Simulation summary

When Ag2AlInSe4 (space group C2) is calculated with r2SCANh, the calculated bandgap energy is 1.65 eV.
When the (010) surface plane of ordered Cd0.6Zn0.4Te (space group Cm) (4.5 Å slab) is calculated with HSE06 hybrid DFT, the calculated bandgap energy is 2.89 eV. Experimentally, Cd0.6Zn0.4Te (alloy, F-43m) has a band gap of 1.84 eV (film, 4.5 K, exciton photoluminescence plus binding energy).
We ran HISS on a sheet of SiC (space group R3m) (3 layers) and found that its calculated bandgap energy is 2.75 eV. Experimentally, bulk SiC (6H, P63mc) has a band gap of 3.0 eV (300 K).
We ran HSE06 hybrid DFT on In3ZnBa6Ge4 (space group C2) and found that its calculated bandgap energy is 0.00 eV.
We ran HSE06 hybrid DFT on the (100) surface plane of ZnNiPt2 (space group I4/mmm) (5.8 Å slab) and found that its calculated bandgap energy is 0.00 eV.
When the (001) surface plane of SnRu6Hf5 (space group Immm) (20.4 Å slab) is calculated with r2SCAN+SOC, the calculated bandgap energy is 0.00 eV.
When Zn2SiF8 (space group C2/m) is calculated with mBJ, the calculated bandgap energy is 7.77 eV.
We ran HSE06 hybrid DFT on the (100) surface plane of SnLa5Te4 (space group I4/m) (10.2 Å slab) and found that its calculated bandgap energy is 0.00 eV.
We ran HSE06 hybrid DFT on Ni3Cs2S4 (space group Fmmm) and found that its calculated bandgap energy is 2.41 eV.
When NaLuO2 (space group R-3m) is calculated with DFT (PBEsol), the calculated bandgap energy is 3.64 eV.
We ran DFT (PBEsol) on a (11-20) slab of Ge4C (~7 Å thick ({110} of the parent cubic lattice), outermost Ge replaced by Sn) and found that its calculated bandgap energy is 0.00 eV.
We ran HSE06 hybrid DFT on the (100) surface plane of ordered Cd0.8Hg0.2Se (space group I-4m2) (6.5 Å slab) and found that its calculated bandgap energy is 2.01 eV.
When the (110) surface plane of Nb2LaO6 (space group C2/m) (3.7 Å slab) is calculated with DFT (PBEsol), the calculated bandgap energy is 0.00 eV.
When chalcostibite copper antimony disulfide is calculated with HSE06 hybrid DFT, the calculated bandgap energy is 1.68 eV. In the lab, it shows a band gap of 1.5 eV.
We ran r2SCAN meta-GGA on Sr2AsPF2 (space group Pm) and found that its calculated bandgap energy is 0.00 eV.
We ran HSE06+D3(BJ) on an isolated sheet of TaZr4S10 (space group C2/m) (1 monolayer) and found that its calculated bandgap energy is 0.00 eV.
We ran HISS on the (110) surface plane of GaAu2Zr (space group Fm-3m) (7.0 Å slab) and found that its calculated bandgap energy is 0.00 eV.
When a sheet of ScBi2SbTe6 (space group Pm) (2 layers) is calculated with r2SCAN+rVV10, the calculated bandgap energy is 0.66 eV.
We ran DFT (PBEsol) on BaPdAg2Ga4 (space group R-3m) and found that its calculated bandgap energy is 0.00 eV.
We ran HSE06 hybrid DFT on Hf2N2O (space group I4/mmm) (remark: doubtful: two programs disagree under PBEsol) and found that its calculated bandgap energy is 3.03 eV.
We ran DFT-LDA on Mg2SeI2 (space group P-3m1) and found that its calculated bandgap energy is 2.36 eV.
We ran HSE06 hybrid DFT on the (11-20) surface plane of Cu2NiCo3 (space group P-6m2) (6.2 Å slab) and found that its calculated bandgap energy is 0.00 eV.
We ran HSE12s on the (100) surface of La3NiCu3 (space group C2/m) (10.0 Å film) and found that its calculated bandgap energy is 0.00 eV.
When ordered Sc0.6In0.2Ga0.2N (space group Imm2) is calculated with MS0, the calculated bandgap energy is 1.56 eV.
We ran HSE12s on the (100) surface plane of CaKRbH4 (space group I4mm) (4.4 Å slab) and found that its calculated bandgap energy is 4.11 eV.
When the (10-10) surface plane of Al3Ga2IrSc3 (space group P-62m) (23.0 Å slab) is calculated with HSE06 hybrid DFT, the calculated bandgap energy is 0.00 eV.
We ran rMS-RPBEl on Al5NiCoTi (space group I4mm) and found that its calculated bandgap energy is 0.00 eV.
When ullmannite-type IrSbSe is calculated with DFT (PBEsol), the calculated bandgap energy is 1.10 eV.
We ran HSE06 hybrid DFT on the (010) surface plane of Al2Ga3NP4 (space group Cm) (7.5 Å slab) and found that its calculated bandgap energy is 2.28 eV.
We ran DFT-LDA on RbZnI3 (space group C2/m) and found that its calculated bandgap energy is 3.03 eV.
We ran DFT (PBEsol) on the (100) surface plane of dimanganese boride (space group I4/mcm) (7.5 Å slab) (remark: doubtful) and found that its calculated bandgap energy is 0.00 eV. In the lab, bulk Mn2B (phase not stated) shows a band gap of 0 eV (a metal, no gap).
When the (11-20) surface of Ta2W3Mo4 (space group P-3m1) (8.9 Å film) is calculated with DFT (PBEsol), the calculated bandgap energy is 0.00 eV.